Computed values

1. Ni12Yb2P7 (space group P-6, #174): PBE magnetic moment 0.00 μB per atom
2. CoS2 (space group Pa-3): PBE+D3 magnetic moment 0.32 μB per atom [lab value: saturation moment per atom 0.2933 μB (single crystal, 4.2 K, magnetization)]
3. kagome FeGe: r²SCANh magnetic moment 1.29 μB per atom [lab value: FeGe (B20, P213): saturation moment per atom 0.5 μB (bulk, field-saturated helimagnet)]
4. CsOs2O6 (space group Fd-3m): revTPSS magnetic moment 0.00 μB per atom
5. MoOCl2 (space group C2/m): PBE+U (remark: in its own antiferromagnetic order) magnetic moment 0.00 μB per atom
6. pyrochlore Ti2Yb2O7: optB88-vdW magnetic moment 0.18 μB per atom
7. Ru2CeSi2 (space group I4/mmm, #139): r²SCAN magnetic moment 0.19 μB per atom
8. Nb3Au (space group Pm-3n): PBE magnetic moment 0.00 μB per atom
9. Ru2USi2 (space group I4/mmm, #139): B3LYP magnetic moment 0.54 μB per atom
10. double perovskite FeNaCs2Cl6 (space group Fm-3m, #225): optB88-vdW (remark: in its own antiferromagnetic order) magnetic moment 0.00 μB per atom
11. Th3P4-type Nd3Te4: optB88-vdW (remark: 4f moments left out) magnetic moment 0.00 μB per atom
12. rhodochrosite (MnCO3) (space group R-3c): MS2 (remark: in its own antiferromagnetic order) magnetic moment 0.00 μB per atom
13. LaNiO2 (space group P4/mmm): PBEsol (remark: in its own antiferromagnetic order) magnetic moment 0.00 μB per atom
14. AlV4S8 (space group F-43m): SCAN magnetic moment 0.38 μB per atom
15. Th2S3 (space group Pnma): r²SCAN+rVV10 magnetic moment 0.06 μB per atom
16. Au2V (space group Cmcm, #63): r²SCAN0 (remark: in its own antiferromagnetic order) magnetic moment 0.00 μB per atom
17. Ba2CuTeO6 (space group C2/m): revPBE (remark: it relaxed far from the starting structure; in its own antiferromagnetic order) magnetic moment 0.00 μB per atom
18. Eu (space group Im-3m): r²SCAN+D3 (remark: in its own antiferromagnetic order) magnetic moment 0.00 μB per atom
19. In5CoCe (space group P4/mmm, #123): PBE+D3 magnetic moment 0.12 μB per atom
20. CuBaB2O5 (space group C2, #5): HSEsol magnetic moment 0.11 μB per atom
21. olivine Co2SiO4: MS2 magnetic moment 0.00 μB per atom
22. C15 V2Ta (space group Fd-3m, #227): r²SCAN+D3 magnetic moment 0.00 μB per atom
23. FeB-type LaSi (space group Pnma, #62): PBEsol magnetic moment 0.00 μB per atom
24. Mo4GaS8 (space group F-43m, #216): PBE+D3 magnetic moment 0.08 μB per atom